DFT results

At the r2SCAN meta-GGA level, TiGeSb [P4/nmm] shows a spin polarization of the current (negative for minority spin) of 0.0 %, a smallest principal value of the plasma frequency tensor of 2.34 eV, a maximum directional plasma frequency ω$_{p}$,max of 4.66 eV, an electron mean free path–resistivity product λρ_0 of 17.2 10⁻¹⁶ Ω m², a minimum ρλ over the transport axes of 13.0 10⁻¹⁶ Ω m² and a resistivity–mean free path product along the least favorable axis of 48.2 10⁻¹⁶ Ω m².
At the HSE06 hybrid DFT level, magnesium thioaluminate [P6$_{3}$mc] shows a theoretical band gap of 2.99 eV. In the lab, MgAl2S4 (Pnma) shows a band gap of 4.33 eV (single crystal, 13 K, optical absorption).
At the r2SCAN meta-GGA level, LuCrC$_{2}$ [Pnma] shows a volume per atom of 11.2 Å³/atom.
According to r2SCAN+rVV10, Na$_{2}$CdSiSe$_{4}$ [I-42m] has a net spin moment of 0.00 Bohr magnetons per atom.
According to r2SCAN, Reuss's bound at 300 K, ErGa3 [Pm-3m] has a B$_{R}$ (300 K, r2SCAN) of 71.5 GPa.
According to r2SCAN+rVV10, bromine(III) fluoride [Cmc2$_{1}$] has an enthalpy of formation of -0.96 eV per atom.
According to r2SCAN+rVV10, monoclinic SrSnGeSe₃S [#11] has a net spin moment of 0.00 Bohr magnetons per atom.
According to r2SCAN+rVV10, BaPb3Cl8 [I4/mmm] has a maximum phonon frequency ω$_{max}$ at the Gamma point (no NAC) of 210 1/cm, a phonon frequency ω of the strongest Raman-active mode with 120 < ω < 400 cm⁻¹ of 182 1/cm, a scattering efficiency S of the strongest band at Raman shifts from 120 to 400 cm⁻¹ of 391.7 10⁻⁹ per cm and steradian, a total Raman scattering efficiency in the 120–400 cm⁻¹ range (excluding LO modes) of 619.3 10⁻⁹ per cm and steradian and a fraction of the full spectrum's integrated Raman intensity due to the strongest line from 120 to 400 cm⁻¹ of 57 %.
According to phonons alone in PBEsol, at 300 K, TiTaOs$_{2}$ [Fm-3m] has an electronic mean free path ℓ at T = 300 K of 3.0 nm.
At the derived from G₀W₀@r2SCAN level, tin(II) oxide [P2$_{1}$/c] (start: r²SCAN) shows a theoretical abs(E$_{g}$(G0W0) − 2.3 eV) of 0.00 eV.
At the r2SCAN+U, harmonic level, LiNiO2 [P21/c] shows a lowest q = 0 optical phonon wavenumber at the r2SCAN+U level (negative for an unstable mode) of 169 1/cm, an ω$_{max}$(Γ) (r2SCAN+U, no LO-TO splitting) of 580 1/cm, a minimum phonon frequency over cell-doubling q-points calculated with r2SCAN+U (negative values indicate imaginary modes) of 116 1/cm, an imaginary soft-mode frequency from r2SCAN with a Hubbard U correction (most negative value, 0 if none) of 0 1/cm, an upper limit of the r²SCAN+U phonon spectrum of 610 1/cm and a mean phonon wavenumber at the r²SCAN+U level of 379 1/cm. When LiNiO2 (R-3m) is measured, the highest zone-centre phonon is 545 cm⁻¹ (powder, Raman scattering).
According to r2SCAN meta-GGA, NaIOF$_{2}$ [Cmc2$_{1}$] has a theoretical direct band gap of 3.11 eV.